We ran hybrid DFT (HSE06) on AgCuNi$_8$ in P4/m (cell parameters taken from Pt$_8$CuAg) and found that its DOS near E$_F$ (about ±0.2 eV) is 0.327 states/eV per atom, its spin polarisation in the vicinity of the Fermi level is -16.87 % and its maximum atom-resolved spin moment is 1.034 μ_B. When Zn$_2$NiCo$_{11}$Ru$_2$ in I4/mmm (-1% (001) biaxial strain) is calculated with SOGGA11, the net magnetization is 0.60 μB per atom. When Cd$_5$OTe$_4$ in I$\bar{4}$m2 (ε_[001] = -3.6%, uniaxial) is calculated with SevenNet-0+D3(BJ) (machine-learned potential) (remark: doubtful: it relaxed to a cell whose proportions differ from the given one's by over 8%), the total energy per atom referenced to zero strain is 1.868 meV atom⁻¹ and the applied uniaxial stress (σ > 0 for tension) is -0.492 GPa. When AgGaS$_2$ (AGS) in P3m1 is calculated with OFR2, the cell volume per atom is 18.5 A^3/atom. When AgGaS2 (I-42d) is measured, the volume is 21.30 Å³/atom (diffraction). When In$_2$Mg$_2$O$_5$ in P6$_3$/mmc is calculated with mTASK (remark: doubtful), the harmonic mean of the directional hole effective masses is 3.914 m0. When Al$_2$Ga$_4$As$_3$Sb$_3$ in P3m1 (+3% (0001) biaxial strain) is calculated with DFT (PBEsol), the calculated band gap E$_g$ is 0.00 eV. We ran r2SCAN+rVV10 on SnTa$_8$ in I4/mmm and found that its cell volume per atom is 18.3 A^3/atom. We ran DFT (r2SCAN) on Pt$_3$Hf$_2$ in Cmcm and found that its theoretical density is 17.86 g/cm3, its average nearest-neighbor distance is 2.750 Å, its a-axis lattice constant is 14.67 Å, its b-axis length is 4.903 Å, its c-axis lattice parameter is 4.871 Å and its average nearest-neighbor distance at the 12-coordinate Hf site is 2.965 Å. Measurements on Pt3Hf2 (Cmcm) find a = 14.653, b = 4.874, c = 4.867 Å (295 K, neutron powder diffraction, on the paper's own axes). When C$_{13}$H$_9$BrN$_2$O$_2$Se in P2$_1$/c is calculated with r2SCAN+D3(BJ) (remark: doubtful), the harmonic mean of the directional hole effective masses is 6.368 m0. When MoScBa$_2$O$_6$ in Fm$\bar{3}$m is calculated with DFT (PBEsol), the formation enthalpy is -2.99 eV per atom. When SnCd$_2$GeAs$_4$ in Aem2 is calculated with DFT (PBEsol), the cell volume per atom is 26.6 A^3/atom. We ran DFT (r2SCAN) on LaYSbBi in R3m (ε_[11$\bar{2}$0] = +1%, uniaxial) and found that its a-axis lattice constant is 4.560 Å, its c-axis lattice parameter is 22.19 Å, its theoretical density is 6.921 g/cm3, its average nearest-neighbor distance is 3.180 Å, its shortest Bi nearest-neighbour distance is 3.182 Å and its maximum first-shell Bi–neighbour separation r$_{max}$ is 3.303 Å.